NaGeTaO5 (space group C2/c) was studied in r²SCAN, where its formation energy equals -2.50 eV atom⁻¹.

Within r²SCAN, YIr3B (space group Pm-3m) is found to have a theoretical VBM–CBM gap of 0.00 eV.

TlNO₂ (thallous nitrite) (space group Cmc2₁) was studied in r²SCAN, where its formation energy equals -0.43 eV atom⁻¹. When TlNO2 (cubic, Pm-3m) is measured, the formation enthalpy is -142 kJ/mol (298 K).

Na₃BO₃ (trisodium orthoborate) (space group P-62m) was studied in r²SCAN, where its formation energy equals -2.09 eV atom⁻¹.

Sr₂AuH₆ (space group I4/mmm) was studied in GGA-PBEsol, where its theoretical density equals 5.98 g cm⁻³ and its total density of states (TDOS) at E_F equals 0.10 per eV per atom.

Within r²SCAN, antifluorite dicopper sulfide is found to have a formation energy of -0.12 eV atom⁻¹. Experimentally, Cu2S (phase not stated) has a formation enthalpy of -79.49 kJ/mol (298 K).

Au2In3Sb (space group Cmmm) was studied in r²SCAN, where its formation energy equals -0.20 eV atom⁻¹.

YNiGaGe₂ (space group Cmmm) was studied in r²SCAN, where its cell volume per atom equals 18.0 Å³ per atom.

Within r²SCAN, InIrS₃ (space group Pna2₁) is found to have a theoretical density of 7.31 g cm⁻³, a decomposition energy (negative if stable) of 91 meV per atom and a cohesive energy per atom of 4.22 eV atom⁻¹.

Mn₂CoH₅O (space group I4mm) was studied in r2SCAN+rVV10, where its cell volume per atom equals 7.9 Å³ per atom.

CsTl₄F₅ (space group C2/m) was studied in HSE06, where its theoretical direct gap E_g^dir equals 3.90 eV.

Within r²SCAN, La₄ZrSnSb₄ (space group I4/m) is found to have a bulk modulus B of 59 GPa.

Within HSE06, SrHfF₆ (space group P-31c) is found to have a cell volume per atom of 19.0 Å³ per atom. In experiments on SrHfF6 (P21/c), the volume is 15.94 Å³/atom (293 K, diffraction).

HoWB4 (space group Cmmm) was studied in GGA-PBE, where its formation energy equals -0.60 eV atom⁻¹.

Within r2SCAN+rVV10, Mo₃Si₄O₈S₆ (space group P-62m) is found to have a theoretical VBM–CBM gap of 2.02 eV.

1T-silicon ditelluride was studied in r2SCAN+rVV10, where its theoretical density equals 5.62 g cm⁻³, its decomposition energy (negative if stable) equals 122 meV per atom, its cohesive energy per atom equals 3.24 eV atom⁻¹ and its total density of states (TDOS) at E_F equals 0.49 per eV per atom. In the lab, SiTe2 (phase not stated) shows a density of 4.39 g/cm³.

Within GGA-PBEsol, Cs2PbHf2O6 (space group I4/mmm) is found to have a cell volume per atom of 18.1 Å³ per atom.

Within RPBE, MgBe₄TeSe₄ (space group P2₁) (compare: mixture) is found to have a volume V from the Hammer–Hansen–Nørskov functional (RPBE) of 20.65 Å³ per atom and an E_form (GGA-RPBE) of -0.727 eV atom⁻¹.

Within GGA-PBE, K₂PdH₂ (space group Immm) is found to have a cell volume per atom of 18.9 Å³ per atom.

BaSi₂O₅ (barium disilicate) (space group Pnma) was studied in HSE06, where its magnetic moment equals 0.00 Bohr magnetons per atom.

GeICl (space group P4mm) was studied in rev-vdW-DF2, where its cell volume per atom equals 33.4 Å³ per atom.

Within GGA-PBE, Rb3Mg2F7 (space group I4/mmm) is found to have a formation energy of -3.15 eV atom⁻¹.

Within GGA-PBE, Fe₄O₃Br₆ (space group R3m) is found to have a magnetic moment of 0.77 Bohr magnetons per atom.

NiMn(HF₂)₂F₂ (space group P2₁/c) was studied in r2SCAN+U, quasi-harmonic to first order, where its directionally averaged coefficient of linear thermal expansion α_L at 300 K from r2SCAN+U equals 23.6 ppm/°C, its r2SCAN+U Grüneisen parameter γ at 300 K equals 0.68 and its r2SCAN+U thermal pressure coefficient at 300 K equals 1.70 MPa/K.

La₂SeS₂ (space group Pnma) (gap: G0W0, wavelength: 589, thickness: 500) was studied in G0W0@r2SCAN, where its theoretical G0W0 band gap to which the spectrum is shifted equals 1.71 eV.

Within r²SCAN, ThZr₂O₆ (space group Pmmn) is found to have a formation energy of -3.79 eV atom⁻¹.

Within GGA-PBE, KH₂F₂(BF₄) (space group C2) is found to have a cell volume per atom of 15.3 Å³ per atom.

Within r2SCAN+rVV10, RuBr₂F₂ (space group Cmmm) is found to have a theoretical density of 5.10 g cm⁻³, a decomposition energy (negative if stable) of -58 meV per atom and a cohesive energy per atom of 3.49 eV atom⁻¹.

FeAuF₄ (space group C2/m) was studied in r2SCAN with spin-orbit coupling in second variation, where its orbital contribution μ_L to the moment of the most magnetic atom in r²SCAN equals 0.013 μ_B.

Within r2SCAN+rVV10, RbAs₄O₆I (space group P6/mmm) is found to have a magnetic moment of 0.00 Bohr magnetons per atom.

Within r2SCAN+rVV10, Fr₄HgSb₂ (space group R-3m) is found to have a formation energy of -0.54 eV atom⁻¹.

Within r²SCAN, Sr₃MnRuO₇ (space group I4mm) is found to have a cell volume per atom of 12.7 Å³ per atom.